Q: What does r2SCAN meta-GGA give for Nb6Cr (space group C2/m) (+1% biaxial strain in the (010) plane)?
A: The lattice constant a is 10.34 Å, the lattice constant b is 3.195 Å, the lattice constant c is 7.381 Å, the density is 8.410 g/cm³, the mean distance to the nearest neighbour is 2.732 Å and the shortest distance from Nb to its first shell of neighbours is 2.693 Å.

Q: What does HSE06 hybrid DFT give for Cs4F3Br (space group Pmmm)?
A: The lattice constant a is 4.425 Å, the lattice constant b is 6.685 Å, the lattice constant c is 9.202 Å, the density is 4.078 g/cm³ and the mean distance to the nearest neighbour is 3.082 Å.

Q: What does DFT (PBEsol) give for Rb2KNbO4 (space group I-42m)?
A: The lattice constant a is 5.665 Å, the lattice constant c is 11.44 Å, the density is 3.318 g/cm³ and the mean distance to the nearest neighbour is 2.178 Å.

Q: What does r²SCAN+D3(BJ) give for NbSnS2Se2 (space group P-3m1)?
A: The lattice constant a is 3.582 Å, the lattice constant c is 12.08 Å, the density is 5.364 g/cm³, the mean distance to the nearest neighbour is 2.582 Å, the shortest distance from Se to its first shell of neighbours is 2.615 Å and the longest distance from Se to its first shell of neighbours is 2.615 Å.

Q: What does r²SCAN+rVV10 give for C6H12O6Re2S2 (space group P-1)?
A: The lattice constant a is 5.956 Å, the lattice constant c is 7.737 Å, the density is 3.354 g/cm³, the mean distance to the nearest neighbour is 1.298 Å, the shortest distance from C to its first shell of neighbours is 1.086 Å and the longest distance from C to its first shell of neighbours is 1.098 Å.
In experiments on C6H12O6Re2S2 (P-1), a = 6.044, b = 7.345, c = 7.84 Å (single crystal, 173 K, single-crystal X-ray diffraction, on the paper's own axes).

Q: What does DFT (PBEsol) give for Co4PtPd2Ni3 (space group P4mm)?
A: The lattice constant a is 2.582 Å, the lattice constant c is 17.80 Å, the density is 11.47 g/cm³, the mean distance to the nearest neighbour is 2.486 Å, the shortest distance from Pt to its first shell of neighbours is 2.582 Å and the longest distance from Pt to its first shell of neighbours is 2.815 Å.

Q: What does HSE06 hybrid DFT give for HgCoC4N4Se4 (space group I-4) (+0.8% biaxial strain in the (001) plane)?
A: The lattice constant a is 11.43 Å, the lattice constant c is 5.315 Å, the density is 3.252 g/cm³, the mean distance to the nearest neighbour is 1.508 Å, the shortest distance from C to its first shell of neighbours is 1.158 Å and the longest distance from C to its first shell of neighbours is 1.158 Å.
In experiments on unstrained HgCoC4N4Se4 (I-4), a = 11.281, c = 4.621 Å (213 K, diffraction).

Task: estimate the r2SCAN meta-GGA result for SrNi4O8 (space group R-3m).
Answer: lattice constant a 5.669 Å, lattice constant c 17.87 Å, density 4.511 g/cm³ and mean distance to the nearest neighbour 1.936 Å

Q: What does HSE06+D3 give for C2Cl2FNS (space group P212121)?
A: The lattice constant a is 5.974 Å, the lattice constant b is 8.436 Å, the lattice constant c is 11.61 Å, the density is 1.816 g/cm³, the mean distance to the nearest neighbour is 1.455 Å and the shortest distance from Cl to its first shell of neighbours is 1.744 Å.
Experiment gives C2Cl2FNS (P212121) a = 5.933, b = 8.387, c = 11.57 Å (193 K, diffraction, on the paper's own axes).

Q: What does DFT (PBEsol) give for Mn5Co6Ge (space group Immm) (-2% uniaxial strain along [001])?
A: The lattice constant a is 3.978 Å, the lattice constant b is 5.702 Å, the lattice constant c is 11.71 Å, the density is 8.760 g/cm³, the mean distance to the nearest neighbour is 2.409 Å and the shortest distance from Co to its first shell of neighbours is 2.405 Å.

Q: What does r2SCAN meta-GGA give for W3CrO12 (space group Cm) (at 10 GPa)?
A: The lattice constant a is 10.41 Å, the lattice constant b is 10.46 Å, the lattice constant c is 3.808 Å, the density is 6.370 g/cm³, the mean distance to the nearest neighbour is 1.751 Å and the shortest distance from O to its first shell of neighbours is 1.595 Å.

Task: estimate the HSE06 hybrid DFT result for Ba2BiBr (space group R-3m).
Answer: lattice constant a 5.067 Å, lattice constant c 23.68 Å, density 5.332 g/cm³, mean distance to the nearest neighbour 3.493 Å, shortest distance from Ba to its first shell of neighbours 3.457 Å and longest distance from Ba to its first shell of neighbours 3.604 Å

Q: What does DFT (PBEsol) give for WPt2Co (space group Cmcm) (at 2 GPa)?
A: The lattice constant a is 5.325 Å, the lattice constant b is 9.447 Å, the lattice constant c is 4.376 Å, the density is 19.10 g/cm³, the mean distance to the nearest neighbour is 2.625 Å and the shortest distance from W to its first shell of neighbours is 2.625 Å.

Q: What does r2SCAN meta-GGA give for CdCuZn2O4 (space group P2/m) (at 4 GPa)?
A: The lattice constant a is 5.323 Å, the lattice constant b is 3.080 Å, the lattice constant c is 5.343 Å, the density is 7.360 g/cm³, the mean distance to the nearest neighbour is 2.044 Å and the shortest distance from O to its first shell of neighbours is 1.947 Å.

Q: What does DFT (PBEsol) give for BeO (space group P42/mnm) (+0.5% biaxial strain in the (001) plane)?
A: The lattice constant a is 4.637 Å, the lattice constant c is 2.684 Å, the density is 2.879 g/cm³, the mean distance to the nearest neighbour is 1.620 Å, the shortest distance from Be to its first shell of neighbours is 1.620 Å and the longest distance from Be to its first shell of neighbours is 1.678 Å.
In the lab, unstrained BeO (β, P42/mnm) shows a = 4.75, c = 2.74 Å (high-temperature phase, prepared at 2100 C, X-ray diffraction). In the lab, unstrained BeO (β, tetragonal, P42/mnm) shows a density of 2.69 g/cm³ (theoretical density, high-temperature phase).

Task: estimate the r²SCAN+D3(BJ) result for C10H6Tl2F4N4 (space group C2/m) (at 2 GPa).
Answer: lattice constant a 9.799 Å, lattice constant b 8.771 Å, lattice constant c 6.654 Å, density 3.874 g/cm³, mean distance to the nearest neighbour 1.375 Å and shortest distance from N to its first shell of neighbours 1.327 Å